Task: estimate the r2SCAN meta-GGA result for Sn₂PbSi₅ (Cmm2, No. 35).
Answer: average volume per atom 25.6 Å³/atom

Q: What does PET-MAD-S 1.6 (machine-learned potential) give for Ti2ZrRuN4 (P-6m2) (at 3 GPa)?
A: The average volume per atom is 10.3 Å³/atom.

Task: estimate the GGA-PBEsol result for CaMg₃Ge₈O₂₀ (Pm, No. 6).
Answer: average volume per atom 10.3 Å³/atom

When unstrained CV2 (Pbcn) is measured, the volume is 10.99 Å³/atom (diffraction).
Task: estimate the GGA-PBEsol result for CV₂ (Pbcn, No. 60) (uniaxial strain ε = -2% along [100]).
Answer: average volume per atom 10.6 Å³/atom

Q: What does GFN1-xTB (tight binding) give for Ga₂Al₂SbAs₃ (P3m1, No. 156)?
A: The average volume per atom is 23.8 Å³/atom.

Q: What does GGA-PBEsol give for ThCr₂Ge₂ (I4/mmm, No. 139)?
A: The average volume per atom is 17.8 Å³/atom.

Task: estimate the r2SCAN meta-GGA result for Sr₂CuN₂O₈ (C2/m, No. 12).
Answer: average volume per atom 12.9 Å³/atom

Q: What does GGA-PBEsol give for ferric antimonate (I4₁md, No. 109)?
A: The average volume per atom is 11.0 Å³/atom.

Measurements on CaGe2O5 (P1) find a volume of 11.28 Å³/atom (diffraction).
Task: estimate the rigid-ion Morse (force field) result for titanite-type CaGe₂O₅ (C2/c, No. 15).
Answer: average volume per atom 11.8 Å³/atom

In experiments on unstrained CaSiO3 (P-1), the volume is 13.23 Å³/atom (diffraction).
Task: estimate the PBEsol+D3 result for cubic monocalcium silicate perovskite (uniaxial strain ε = -3% along [001]).
Answer: average volume per atom 9.0 Å³/atom

Task: estimate the r²SCAN+D3(BJ) result for Hg₂ZnSeTe₂ (P3m1, No. 156) (under 4 GPa).
Answer: average volume per atom 28.4 Å³/atom

Q: What does SevenNet-l3i5 (machine-learned potential) give for Li₂TaO₃ (C2/m, No. 12) (Immm-type ordering)?
A: The average volume per atom is 9.4 Å³/atom.

Q: What does PET-OMat-S (machine-learned potential) give for W₃GaC₂ (P6₃/mmc, No. 194)?
A: The average volume per atom is 12.6 Å³/atom.

Q: What does MACE-MPA-0 (machine-learned potential) give for La₄Ir₃Ge (Pmm2, No. 25) (under 3 GPa)?
A: The average volume per atom is 23.9 Å³/atom.

Task: estimate the r²SCAN+D3(BJ)-ATM result for C₄H₄As₈ (P2₁/c, No. 14) (under 6 GPa).
Answer: average volume per atom 14.5 Å³/atom

Q: What does GGA-PBEsol give for BaNbP₂ (R-3m, No. 166)?
A: The average volume per atom is 21.6 Å³/atom.

Task: estimate the r2SCAN meta-GGA result for TaTi (P4/nmm, No. 129) (-3% (100) biaxial strain).
Answer: average volume per atom 17.4 Å³/atom

Q: What does SevenNet-l3i5 (machine-learned potential) give for Rb₂HgRuF₆ (Fm-3m, No. 225)?
A: The average volume per atom is 22.4 Å³/atom.

Task: estimate the MACE-MPA-0 (machine-learned potential) result for MgLa₂CrO₆ (R-3, No. 148) (-1.6% (0001) biaxial strain).
Answer: average volume per atom 11.9 Å³/atom

Task: estimate the r²SCAN+D3(BJ) result for C3HClTe3 (P21/c) (at 2 GPa).
Answer: average volume per atom 20.6 Å³/atom

Task: estimate the GGA-PBEsol result for In₂GaAs₃ (C2/m, No. 12) (-1% (001) biaxial strain).
Answer: average volume per atom 21.5 Å³/atom

Q: What does HSE06 hybrid DFT give for Pb₂YNbO₆ (C2/m, No. 12) (+0.8% (001) biaxial strain)?
A: The average volume per atom is 14.4 Å³/atom.

Q: What does HSE06+D3 give for CCl₃F₃Sn (C2/m, No. 12)?
A: The average volume per atom is 24.9 Å³/atom.

Q: What does r2SCAN meta-GGA give for Zr₆FeBi₂ (P-62m, No. 189)?
A: The average volume per atom is 22.1 Å³/atom.

Q: What does PET-OMAD-S+D3(BJ) (machine-learned potential) give for La₂SiBr₂ (P-3m1, No. 164)?
A: The average volume per atom is 30.0 Å³/atom.

Q: What does MACE-MPA-0 (machine-learned potential) give for MnPtNi4 (C2/m)?
A: The average volume per atom is 12.2 Å³/atom.

Q: What does rev-vdW-DF2 give for NbReS4 (R3m)?
A: The average volume per atom is 18.0 Å³/atom.

Task: estimate the MACE-MPA-0 (machine-learned potential) result for CrCu2ZnN (P4/mmm) (-1.5% biaxial strain in the (001) plane).
Answer: average volume per atom 11.5 Å³/atom

Task: estimate the r2SCAN meta-GGA result for ZnSiSe (P3m1).
Answer: average volume per atom 18.4 Å³/atom

Q: What does r2SCAN meta-GGA give for Mg₃ZnGa₂P₂N₈ (P1, No. 1)?
A: The average volume per atom is 10.9 Å³/atom.

As measured, C7H11NO4 (P21) at ambient pressure has a volume of 8.09 Å³/atom (100 K, diffraction).
Q: What does r²SCAN+D3(BJ) give for C₇H₁₁NO₄ (P2₁, No. 4) (under 1 GPa)?
A: The average volume per atom is 7.4 Å³/atom.

Task: estimate the PET-OMAD-S (machine-learned potential) result for In₂Ga₂Te₃S (Fmm2, No. 42).
Answer: average volume per atom 27.3 Å³/atom